Computed values

BaSrTi$_{2}$O$_{6}$ (P4/mmm)
functional: WC
calculated smallest direct gap: 1.956 eV
expt.: BaSrTi2O6 (alloy, Pm-3m): smallest direct gap 3.96 eV (film, optical transmittance)

4H-ZnS, P63mc configuration 1 prior to optimization
functional: GW (G0W0@PBE)
calculated smallest direct gap: 3.124 eV
expt.: band gap 3.85 eV (4H)

ZrOS (F$\bar{4}$3m)
functional: PBE0@PBE
calculated smallest direct gap: 3.702 eV

Mg2ZnN2 (I4/mmm)
functional: DFT (LDA)
calculated smallest direct gap: 0.476 eV

sillimanite (Al$_{2}$SiO$_{5}$), +1.6% (100) biaxial strain, out-of-plane dimension fixed
functional: DFT-PBEsol
calculated smallest direct gap: 4.892 eV
expt.: unstrained Al2SiO5 (Pnma): band gap 9.1 eV (single crystal, XPS valence edge plus core-level electron energy loss onset)

Al$_{3}$SbP$_{2}$ (Cc)
functional: PBE0@PBE
calculated smallest direct gap: 2.493 eV

Cd2Zn2S3Se (P3m1), on the lattice of Mg2Zn2S3Se
functional: HSEsol
calculated smallest direct gap: 1.721 eV

Ga2Al3P4As (Imm2)
functional: DFT-r2SCAN
calculated smallest direct gap: 1.878 eV

Ca2ZrTiO6 (P4mm)
functional: DFT-HSE06
calculated smallest direct gap: 4.703 eV

ZnSnO$_{2}$ (Pm), fixed CdSnO$_{2}$ cell
functional: DFT-PBEsol
calculated smallest direct gap: 1.286 eV

AlP (R-3m)
functional: DFT-PBEsol
calculated smallest direct gap: 0.670 eV
expt.: AlP (F-43m): smallest direct gap 3.6 eV (298 K)

InAlN$_{2}$ (P3m1)
functional: HSEsol
calculated smallest direct gap: 2.048 eV
expt.: Al0.5In0.5N (alloy, wurtzite, P63mc): optical gap 2.56 eV (film, sputtered on sapphire, degenerate n-type 10^20-10^21 cm-3, Burstein-Moss shifted)

Ca3ZnO4 (Pmm2)
functional: PBE0@PBE
calculated smallest direct gap: 4.468 eV

In$_{3}$GaP$_{4}$ (P3m1), [1$\bar{1}$00] axis strained uniaxially by +2%
functional: LAK
calculated smallest direct gap: 0.994 eV
expt.: In0.75Ga0.25P (P63mc): band gap 1.6 eV (nanostructure, 10 K, photoluminescence assigned to band-to-band emission)

HfZr$_{4}$O$_{10}$ (I4/m), (100) plane strained biaxially by +1%
functional: DFT (LDA)
calculated smallest direct gap: 3.394 eV

W4Se7Te (Cm), -0.8% uniaxial strain along [010]
functional: GFN1-xTB (tight binding)
calculated smallest direct gap: 1.348 eV

rock-salt MgSe (Fm$\bar{3}$m)
functional: GW (G0W0@PBEsol)
calculated smallest direct gap: 3.883 eV
expt.: MgSe (zinc blende, F-43m): band gap 4.05 eV (300 K)

wurtzite ZnSe
functional: DFT (LDA)
calculated smallest direct gap: 1.081 eV
expt.: band gap 2.87 eV (single crystal, 15 K, optical transmission)

PtPdSe$_{2}$S$_{2}$ (P2$_{1}$/c), (001) plane strained biaxially by +1.6%
functional: DFT-HSE06
calculated smallest direct gap: 1.655 eV

alpha-Al$_{2}$O$_{3}$, (0001) plane strained biaxially by -2.4%
functional: GW (G0W0@PBE)
calculated smallest direct gap: 9.062 eV
expt.: unstrained Al2O3 (sapphire, R-3c): band gap 9.0 eV

Ca$_{3}$Ti$_{2}$SnO$_{9}$ (Cm)
functional: HSEsol
calculated smallest direct gap: 4.593 eV

SiPH$_{6}$F, two-dimensional crystal
functional: TPSS
calculated smallest direct gap: 5.260 eV

PbAs$_{2}$S$_{4}$ (Pnma)
functional: HSE06@PBE
calculated smallest direct gap: 1.567 eV

BaCd$_{2}$P$_{2}$ (P$\bar{3}$m1)
functional: HSEsol
calculated smallest direct gap: 1.569 eV
expt.: band gap 1.46 eV (powder, photoluminescence)